| formula | symmetry | system | theory | remark | result | expt. |
|---|---|---|---|---|---|---|
| intermetallic NbW₂Mo₈ | C2/m, No. 12 | (010) biaxial strain, ε∥ = -2.4%, ε⊥ = 0 | r2SCAN+SOC | - | calculated band gap 0.00 eV | - |
| intermetallic ZrPt₃ | I4/mmm, No. 139 | in the ZrAl₃ lattice | MS2 | - | calculated band gap 0.00 eV | - |
| intermetallic Ti₄CoNi₃ | P1̄, No. 2 | P1̄ chemical order, 38% hetero-pairs | r2SCAN+rVV10 | - | formation energy -0.37 eV per atom | - |
| Lu₆TeO₁₂ | R3̄, No. 148 | - | MS2 | - | volume 12.8 Å³ per atom | - |
| MgCu₂F₆ (magnesium copper fluoride) | P3̄1m, No. 162 | - | DFT (LDA) | - | magnetic moment 0.22 μB per atom | - |
| intermetallic Ta₂Mo₅Co | Pmmm, No. 47 | - | DFT-PBEsol | - | longitudinal speed of sound in a polycrystal 5.692 km/s; transverse speed of sound in a polycrystal 2.949 km/s; elastic Debye temperature 396.1 K | - |
| alpha-PbO | P4/nmm | +2% uniaxial strain along [110] | MN15-L | - | calculated smallest direct gap 2.694 eV | unstrained PbO (P4/nmm): smallest direct gap = 2.84 eV (300 K, optical absorption) |
| La₂Cu₂Se₅ (lanthanum copper selenide) | P4₂/m, No. 84 | - | DFT (LDA) | - | density of states within about 0.4 eV of the Fermi level 0.320 states/eV per atom | - |
| intermetallic Y₂Ir₂Co | Immm, No. 71 | at 5 GPa | DFT-PBEsol | - | lattice constant a 4.055 Å; lattice constant b 5.421 Å; lattice constant c 8.247 Å; density 11.38 g/cm³; mean distance to the nearest neighbour 2.606 Å; shortest distance from Y to its first shell of neighbours 2.829 Å | - |
| KRb₃Li₄Te₄ (potassium rubidium lithium telluride) | Amm2, No. 38 | - | GW (G₀W₀@r2SCAN) | - | calculated band gap 3.81 eV | - |
| Ag₂P₂O₇ | C2/m, No. 12 | - | MACE-MPA-0 (machine-learned potential) | - | lowest optical phonon at the zone centre (negative if imaginary) 19.10 cm⁻¹ | - |
| Y₆Al₂O (yttrium aluminum oxide) | Fm3̄m, No. 225 | - | MACE-MPA-0 (machine-learned potential) | - | lowest optical phonon at the zone centre (negative if imaginary) 20.55 cm⁻¹ | - |
| SiGe4 | R-3m | +2% biaxial strain in the (11-20) plane, other dimensions held | MACE-MPA-0 (machine-learned potential) | - | energy relative to the unstrained cell 9.937 meV/atom; mean in-plane stress, positive in tension 3.329 GPa | - |
| ZnCu₂GeSe₃Te | Cm, No. 8 | - | SevenNet-l3i5 (machine-learned potential) | - | lowest optical phonon at the zone centre (negative if imaginary) 55.04 cm⁻¹ | - |
| ZnCdSn₄O₆ (zinc cadmium tin oxide) | Pm, No. 6 | at 5 GPa | DFT-HSE06 | - | calculated band gap 1.23 eV | - |
| dimagnesium titanate | I4/mmm, No. 139 | - | DFT (LDA) | doubtful: it includes the strain energy of another functional's geometry | formation energy -2.83 eV per atom | Mg2TiO4 (Fd-3m): formation enthalpy = -2163.3 kJ/mol (298 K) |